DFT results

When O3Sn2 (space group R-3) is calculated with DFT-HSE06, the formation energy is -1.47 eV per atom.
We ran DFT-r2SCAN on AlB2Fe2 (space group I41/amd) and found that its largest atomic moment is 1.57 μB, its magnetisation is 0.77 T, its size of the spin polarisation at Fermi level is 100 % and its lead of parallel spins over the best other order is 69 meV per magnetic atom. As measured, AlB2Fe2 (Cmmm) has a saturation moment per atom of 0.48 μB (2 K, saturation magnetisation). As measured, AlB2Fe2 (Cmmm) has an ordered moment of 1.22 μB (for Fe, 5 K, SQUID saturation magnetization per Fe atom).
When the (100) Ga2MnNiRh2 surface (space group Immm) is calculated with DFT-r2SCAN, the work function is 4.70 eV.
We ran DFT-r2SCAN on Bi7Cu8O8Se8Tc (space group P4mm) and found that its formation energy is -0.68 eV per atom.
When HfTe2 (space group P-3m1) is calculated with optB86b-vdW, the volume is 29.8 Å³ per atom.
When PdSr8 (space group Fm-3m) is calculated with r2SCAN+rVV10, the volume is 50.1 Å³ per atom.
When O6RuY2 (space group P21/c) is calculated with DFT-r2SCAN, the magnetic moment is 0.00 μB per atom.
We ran DFT-PBEsol on CGaSnTi2 (space group R3m) (compare: mixture) and found that its volume in PBEsol is 15.60 Å³ per atom and its formation energy in PBEsol is -0.634 eV per atom.
When the (131) surface of LaNiGe2 (space group Cmcm) is calculated with PET-MAD, the adsorption energy of whole CH4 by a learned potential, which relaxed the structures is -0.41 eV.
We ran DFT-r2SCAN on C2N3Ti4V (space group C2/m) and found that its formation energy is -1.47 eV per atom.
When Hf2Li6N6U (space group P-31m) is calculated with DFT-r2SCAN, the largest atomic moment is 1.32 μB, the magnetisation is 0.00 T and the lead of parallel spins over the best other order is -15 meV per magnetic atom.
When Cu3NaS2 (space group Fd-3m) is calculated with r2SCAN+rVV10, the density is 4.57 g/cm³, the energy above competing phases is 58 meV/atom and the cohesive energy is 3.76 eV/atom.
When the (100) AsIr2Rh2Si3 surface (space group Pc) is calculated with DFT-r2SCAN (remark: on the Si side of (100), with the saddle 0.50 eV below the gas), the barrier to splitting gaseous H2O in r2SCAN is 0.00 eV.
We ran DFT-r2SCAN on ClLaO4W (space group P21/c) and found that its bulk modulus is 75 GPa.
When AgAl2CuTe4 (space group I-4) is calculated with DFT-r2SCAN, the volume is 29.0 Å³ per atom.
When the (001) CoGaLa surface (space group P4/nmm) is calculated with DFT-r2SCAN, the surface energy is 0.44 J/m².
When Th2TiC2Se2 (space group I4/mmm) is calculated with DFT-r2SCAN, the magnetic moment is 0.00 μB per atom.
We ran DFT-r2SCAN on CuIrNbNi4Te2 (space group C2/m) and found that its formation energy is -0.27 eV per atom.
When a neutral C-site vacancy in C2HfTi (space group R-3m) is calculated with DFT-r2SCAN, the energy of a vacancy of the most electronegative element is 0.84 eV and the change of the net moment by a vacancy is 0.00 μB.
We ran DFT-r2SCAN on InO2Sc3Sr (space group P4/nmm) and found that its formation energy is -1.96 eV per atom.
We ran r2SCAN+rVV10 on orthorhombic PdSe2 (space group Pbca) and found that its volume is 21.9 Å³ per atom. In the lab, it shows a volume of 21.20 Å³/atom (diffraction).
When the (001) CoGeO6Sr2 surface (space group P4/mmm) is calculated with DFT-r2SCAN, the surface energy is 0.92 J/m².
We ran DFT-r2SCAN on Na8O6Si (space group P63cm) and found that its formation energy is -1.87 eV per atom.
We ran DFT-HSE06 on Ca6HfO8 (space group Fm-3m) and found that its volume is 14.5 Å³ per atom.